Ag7 Cu1 (space group Cmmm, #65), (100) face, 19.4-Å-thick slab | DFT (r2SCAN) | average nearest-neighbor distance 2.752 Å | film thickness (nucleus to nucleus) 19.02 Å | separation of the closest pair of atoms 2.662 Å
Br5 Sb1 Sr4 (space group C2/m, #12), (010) face, 9.2-Å-thick slab | PET-OMat-S (machine-learned potential) | surface formation energy 0.34 J m-2
MgGaAlSe2S2 (space group C2) | DFT (r2SCAN) | elastic Debye temperature θ_D 300.7 K
Ba1 In2 Ir4 Sn4 (space group I4̄2m, #121), (001) face, 9.6-Å-thick slab | DFT (r2SCAN) | electron work function 4.45 eV
Ta5 W2 (space group R3̄m, #166), (0001) face, 19.5-Å-thick slab | r2SCAN+rVV10 | electron work function 3.79 eV
Na2 Pb2 S3 (space group C2/m, #12) | PET-MAD-S 1.6 (machine-learned potential) | shear modulus (VRH average) 13.71 GPa | Hill-averaged Young's modulus 34.74 GPa | Poisson's ratio ν_H in the Hill approximation 0.267 | longitudinal wave speed c_L in a polycrystal 3.075 km s⁻¹ | isotropic aggregate V_S 1.733 km s⁻¹ | elastic Debye temperature θ_D 187.0 K
YScAg4 (space group P4/mmm) | DFT (r2SCAN) | density of electronic states g(E) within roughly 0.4 eV on either side of the Fermi level 0.403 states/eV per atom
Cu2 In1 Pd8 (space group C2/m, #12), (100) face, 6.6-Å-thick slab | SOGGA | electron work function 4.83 eV
Ni3 Pt1 Si2 (space group P4mm, #99), neutral Ni vacancy (VNi) (13-fold site), supercell of 24 atoms | MS2 | density of electronic states g(E) within roughly 0.4 eV on either side of the Fermi level 0.272 states/eV per atom
CoFePd3Ni3 (space group P4mm) | DFT (r2SCAN) | net magnetic moment μ 1.09 μ_B/atom
Ir1 Nb1, slab cut parallel to the (001) plane, thickness of about 10 Å, with substitution of the outermost Nb by V | hybrid DFT (HSE06) | computed E_gap 0.00 eV
TiVC (space group I-4m2), (100) surface, 8.2 Å film | DFT-PBEsol | computed E_gap 0.00 eV
Li4SeO5 (space group C2/c), (001) surface, 15.5 Å film | HSE12s | computed E_gap 5.28 eV
Ga2 Ge4 La3 (space group C2/m, #12) | DFT-PBEsol | elastic Debye temperature θ_D 245.3 K
Al2 In1 Ir3 (space group P4/mmm, #123) | PET-MAD-S 1.6 (machine-learned potential) (remark: without LO-TO splitting) | highest optical phonon frequency at Γ 412 cm^-1
wolframite-type GaTaO₄, Ir atom occupying a Ga lattice site (IrGa), 12.5% Ir substitution | r2SCAN+rVV10 | computed maximum gap around the Fermi energy 2.201 eV | computed occupied-unoccupied gap 2.201 eV; vs expt.: undoped GaTaO4 (P2/c): band gap 4.61 eV (powder, diffuse reflectance)
Al1 Ga2 Sr2 (space group C2/m, #12) | DFT (r2SCAN) | a-axis length 11.56 Å | cell length b 4.619 Å | c 11.48 Å
Hf2Pd3Ag (space group P4mm), neutral Hf-on-Pd antisite (next to 1 Ag, 5 Hf and 4 Pd), 24-atom cell | HSE12s | density of electronic states g(E) within roughly 0.4 eV on either side of the Fermi level 0.398 states/eV per atom
Pt3 Se7 Te1 Ti1 (space group Cm, #8), isolated sheet, N = 2 layers | optB88-vdW (remark: doubtful) | ionization potential 5.37 eV
FeCr2O4 (space group Cmcm), neutral H interstitial, 42-atom cell | DFT-PBEsol | density of electronic states g(E) within roughly 0.4 eV on either side of the Fermi level 0.462 states/eV per atom | near-E_F spin polarization -0.43 % | total spin magnetic moment of the cell 0.360 μ_B | maximum local spin moment 3.301 μ_B
MgCd2STe2 (space group P3m1), (11-20) surface, 11.0 Å film | WC | ionization potential 5.55 eV
O6 Sn1 Ta2 (space group C2/m, #12) | DFT (r2SCAN) | cell volume per atom 14.5 Å³ per atom; vs expt.: O6 Sn1 Ta2 (Cc): volume 12.85 Å³/atom (diffraction)
Rb2LaBiS4 (space group P2/m) | HISS | computed maximum gap around the Fermi energy 2.880 eV | computed occupied-unoccupied gap 2.880 eV
Si2 Ti2 W1, slab cut parallel to the (101) plane, approximately 11 Å thick, indexed in the ordered unit cell, with Hf on the outermost Ti sites | hybrid DFT (HSE06) | electron work function 3.75 eV